Fe2PdAlC (P4/mmm, #123); LDA (remark: doubtful); lowest optical phonon frequency at Γ (imaginary shown as negative): 79.97 cm⁻¹
Fe3Co4Pd (Pm), -0.75% biaxial strain in the (001) plane; GGA-PBEsol; magnetization M: 1.87 μ_B/atom
Sc7Ni2Te2 (Imm2, #44); AM05 (remark: doubtful: it includes the strain energy of another functional's geometry); formation enthalpy: -0.64 eV/atom
Hg2BiSbO6 (R-3, #148); HSE; computed Eg: 2.35 eV
Pd9NiSb2 (P4/mmm, #123); GGA-PBEsol; mean density of states in a window of roughly ±0.4 eV centred on EF: 1.003 states/eV per atom; DOS spin polarization near EF: -26.51 %; max. atomic spin moment ms: 0.693 Bohr magnetons
CaSn2Bi2 (R-3m, #166); PET-OMAD-S (machine-learned potential) (remark: without LO-TO splitting); maximum zone-center phonon frequency (no LO-TO splitting): 142 cm⁻¹
ordered In0.5Sc0.5N (P-6m2, #187); SevenNet-0 (machine-learned potential); mean atomic volume: 14.3 Å³ per atom
C34H20F4O2 (P-1), at 3 GPa; r2SCAN+D3(BJ); mean atomic volume: 8.5 Å³ per atom; vs measured: C34H20F4O2 (P-1) at ambient pressure: volume 10.09 Å³/atom (93 K, diffraction)
KZnN3O6 (R3, #146), on the lattice of KCdN3O6; SevenNet-l3i5 (machine-learned potential); Poisson's ratio (Hill): 0.370; polycrystalline longitudinal sound velocity: 2.585 km/s; transverse acoustic velocity vT in polycrystalline form: 1.173 km/s; Debye temperature derived from elastic moduli: 160.6 K
Cu4Ge2Se3S3 (Pm, #6); r²SCAN; mass per unit volume: 4.744 g/cm^3; mean nearest-neighbor separation: 2.286 angstrom; a-axis lattice constant: 5.332 angstrom; b lattice parameter: 3.662 angstrom; c-axis lattice parameter: 13.35 angstrom; conventional unit cell angle β: 100.3 °
C20H14MnS10 (P-1); HSE (remark: doubtful: it includes the strain energy of another functional's geometry); formation enthalpy: 0.04 eV/atom
Lu2SiSe (R-3m, #166); HSEsol+SOC; computed Eg: 0.00 eV
SrCuSeF (P4/nmm, #129), +1.5% biaxial strain in the (001) plane; CHGNet 0.3.0 (machine-learned potential); E(ε) − E(0): 1.667 meV atom⁻¹; direction-averaged in-plane stress σip (positive for tension): 0.921 GPa
K2S3 (Cmc2_1, #36), +0.8% uniaxial strain along [100]; GW (G0W0@r2SCAN); computed Eg: 3.22 eV
Ir4Mn (C2/m, #12), at 4 GPa; PBEsol+SOC; magnetization M: 0.00 μ_B/atom
face-centered cubic Kr; mTASK; conduction-band effective mass: 0.49 m₀; vs measured: electron mass 0.5 m_e (solid, from Wannier series of methyl iodide impurity, impurity absorption spectra)
Sc2Pd3Au4 (C2/m, #12); r²SCAN; computed Eg: 0.00 eV
Fe5PtPdNi (Amm2, #38); MACE-MPA-0 (machine-learned potential); mean atomic volume: 12.9 Å³ per atom
Ca3LuNP2 (Immm, #71); r²SCAN; mean atomic volume: 21.7 Å³ per atom
KAlSeS (P1, #1); r²SCAN; computed Eg: 3.66 eV
CuGe4 (P3_121, #152); HSE; computed Eg: 0.00 eV
Ca2BiInS5 (Cmc2_1, #36); N12; conduction-band effective mass: 0.31 m₀
LuBiO4 (P2_1/c, #14); DD-RSH-CAM; computed lowest direct bandgap: 3.268 eV
IrSeBr (Pmmn, #59), at 1 GPa; r2SCAN+rVV10; mean atomic volume: 22.6 Å³ per atom
MnAu6Ag2 (C2/m, #12); LDA; magnetization M: 0.47 μ_B/atom
CTe2 (Pbcn, #60); r²SCAN (remark: doubtful); conduction-band effective mass: 0.73 m₀
Mn2MoN (R3m, #160), +1% biaxial strain in the (11-20) plane; HISS; max. atomic spin moment ms: 3.181 Bohr magnetons
CrMn2Fe (Fm-3m, #225); MEAM (force field) (remark: doubtful: the cell is unstable against strain in DFT); B0: 157 GPa
Ta2TiWCo8 (P-4m2); LDA; computed Eg: 0.00 eV
B20 NiSi; rSCAN; mean density of states in a window of roughly ±0.2 eV centred on EF: 0.311 states/eV per atom
HfFe2Ge (Fm-3m, #225); HSE (remark: doubtful); conduction-band effective mass: 1.89 m₀
Na4SrTe2F2 (P4/mmm); SevenNet-0+D3(BJ) (machine-learned potential); elastic tensor component C11: 35.72 GPa; elastic tensor component C12: 21.02 GPa; elastic tensor component C13: -0.17 GPa; elastic tensor component C33: 11.63 GPa; elastic tensor component C44: -1.70 GPa